First-principles data

Experiment gives NbO2F (alloy, Pm-3m) a band gap of 3.2 eV. Calculations on monoclinic niobium dioxyfluoride in #9 with hybrid DFT (HSE06) yield a computed Eg (direct) of 4.10 eV.

With r2SCAN+rVV10, we obtain for orthorhombic calcium bromide in #62 a computed Eg (direct) of 4.78 eV.

With hybrid DFT (HSE06), we obtain for orthorhombic Cs3CuGe4 in #59 a computed Eg (direct) of 1.58 eV.

With r2SCAN+rVV10, we obtain for rhombohedral Sn2SeI2 in #166 a computed Eg (direct) of 0.83 eV.

With hybrid DFT (HSE06), we obtain for Li2O in P63/mmc a computed Eg (direct) of 7.21 eV.

With hybrid DFT (HSE06), we obtain for trigonal Ca2(CN2)F2 in #164 a computed Eg (direct) of 5.34 eV, a volumetric mass density of 2.63 g cm⁻³ and a formation energy with respect to competing phases of 10 meV per atom.

Calculations on cubic sodium bismuthate in #227 with DFT (r2SCAN) yield a computed Eg (direct) of 0.60 eV.

With hybrid DFT (HSE06), we obtain for monoclinic silver selenite in #8 a computed Eg (direct) of 3.72 eV.

With DFT (r2SCAN), we obtain for orthorhombic Be3WN4 in #31 a computed Eg (direct) of 3.67 eV.

With DFT (r2SCAN), we obtain for triclinic barium hexafluoroplumbate in #2 a computed Eg (direct) of 3.44 eV.

Calculations on monoclinic Li2SO4·H2O in #4 with hybrid DFT (HSE06) yield a computed Eg (direct) of 7.70 eV.

Calculations on trigonal Mg2Ga2Se4S in #164 with hybrid DFT (HSE06) yield a computed Eg (direct) of 1.53 eV.

With hybrid DFT (HSE06), we obtain for Na2Li2Cu2Se3 in I4mm a computed Eg (direct) of 1.90 eV, a volumetric mass density of 4.20 g cm⁻³ and a formation energy with respect to competing phases of 30 meV per atom.

Measurements on CdGa2S4 (I-4) find a smallest direct gap of 3.25 eV (thiogallate, 300 K, forbidden transition, optical) and a density of 4.03 g/cm³ (defect chalcopyrite). Calculations on defect chalcopyrite cadmium thiogallate with hybrid DFT (HSE06) yield a computed Eg (direct) of 3.26 eV, a volumetric mass density of 3.90 g cm⁻³ and a formation energy with respect to competing phases of -31 meV per atom.

With r2SCAN+rVV10, we obtain for AgAuBr4 in I4/mcm a computed Eg (direct) of 0.85 eV.

With hybrid DFT (HSE06), we obtain for Tl2NiSe2 in Pbam a computed Eg (direct) of 1.32 eV.